Calculated properties

FeB-type TiSi, uniaxial strain ∥ [010]: +0.5% / DFT-PBEsol / D(E) averaged from about 0.2 eV below to about 0.2 eV above E_F: 0.293 states/eV per atom / energy difference ΔE with respect to the unstrained lattice: 0.221 meV/atom / uniaxial stress σ (positive in tension): 1.101 GPa
rock salt SiC / DFT (LDA) / D(E) averaged from about 0.2 eV below to about 0.2 eV above E_F: 0.127 states/eV per atom / G_VRH: 233.2 GPa / E_Hill: 543.5 GPa / elastic tensor component C11: 436.8 GPa / elastic tensor component C12: 187.4 GPa / elastic tensor component C44: 354.3 GPa [lab value: SiC (6H, P63mc): shear modulus 194 GPa (ceramic, representative of fully dense polycrystal); SiC (α, P63mc): Young's modulus 414 GPa (ceramic)]
BaMoO3 (Pm-3m), at the lattice parameters of BaBiO3 / DFT-PBEsol / D(E) averaged from about 0.2 eV below to about 0.2 eV above E_F: 0.561 states/eV per atom
rutile VO2 (P4_2/mnm) / DFT-PBE / D(E) averaged from about 0.2 eV below to about 0.2 eV above E_F: 0.512 states/eV per atom / spin polarisation near the Fermi level: 96.56 % / highest spin moment of any atom: 0.839 Bohr magnetons
Y2BiAlO6 (Fm-3m), under 20 GPa pressure / DFT-PBE / D(E) averaged from about 0.2 eV below to about 0.2 eV above E_F: 0.163 states/eV per atom
RuNiAl2 (P4/mmm), +1% biaxial strain parallel to (110) / LAK / D(E) averaged from about 0.2 eV below to about 0.2 eV above E_F: 0.336 states/eV per atom / average v_F: 5.416 10⁵ m/s
SrZrNi4P4 (C2/m), -1.5% biaxial strain parallel to (100) / DFT-PBEsol / D(E) averaged from about 0.2 eV below to about 0.2 eV above E_F: 0.316 states/eV per atom / energy difference ΔE with respect to the unstrained lattice: 5.053 meV/atom / average in-plane stress (tensile positive): -4.076 GPa
TaNbMo2P4 (P3m1) / DFT-PBEsol / D(E) averaged from about 0.2 eV below to about 0.2 eV above E_F: 0.453 states/eV per atom
Pt2Ni2GeSi3 (Pm), -1.6% biaxial strain parallel to (001) / DFT-PBEsol / D(E) averaged from about 0.2 eV below to about 0.2 eV above E_F: 0.341 states/eV per atom / energy difference ΔE with respect to the unstrained lattice: 6.359 meV/atom / average in-plane stress (tensile positive): -4.590 GPa
Co2Ag (P4/mmm) / WC / D(E) averaged from about 0.2 eV below to about 0.2 eV above E_F: 1.751 states/eV per atom / average v_F: 2.251 10⁵ m/s / spin polarisation near the Fermi level: -81.39 % / highest spin moment of any atom: 1.847 Bohr magnetons
FeSe, sheet, -1% uniaxial strain along a shortest lattice vector / DFT-PBE (remark: doubtful) / D(E) averaged from about 0.2 eV below to about 0.2 eV above E_F: 0.726 states/eV per atom / energy difference ΔE with respect to the unstrained lattice: 0.540 meV/atom / uniaxial stress as force per unit width (positive for tension): -0.498 N/m
wurtzite NiO, at the lattice parameters of ZnO / DFT-PBE / D(E) averaged from about 0.2 eV below to about 0.2 eV above E_F: 0.864 states/eV per atom / average v_F: 1.984 10⁵ m/s / spin polarisation near the Fermi level: -79.67 % / highest spin moment of any atom: 1.546 Bohr magnetons [lab value: unstrained NiO (rocksalt (cubic), antiferromagnetic, Fm-3m): ordered moment 1.77 μB (for Ni)]
PtNi3 (Pmmm) / DFT-PBEsol / D(E) averaged from about 0.2 eV below to about 0.2 eV above E_F: 1.554 states/eV per atom / spin polarisation near the Fermi level: -71.35 % / highest spin moment of any atom: 0.734 Bohr magnetons
ScFe2 (Fd-3m) / DFT-PBE / D(E) averaged from about 0.2 eV below to about 0.2 eV above E_F: 0.722 states/eV per atom / spin polarisation near the Fermi level: 21.62 % / highest spin moment of any atom: 1.628 Bohr magnetons
ScN (Fm-3m), at the lattice parameters of TiN / DFT-PBEsol / D(E) averaged from about 0.2 eV below to about 0.2 eV above E_F: 0.046 states/eV per atom / G_VRH: 245.0 GPa / E_Hill: 615.5 GPa / elastic tensor component C11: 905.4 GPa / elastic tensor component C12: 178.5 GPa / elastic tensor component C44: 187.2 GPa
FeNiB2 (Pmc2_1) / DFT (LDA) (remark: doubtful) / D(E) averaged from about 0.2 eV below to about 0.2 eV above E_F: 0.233 states/eV per atom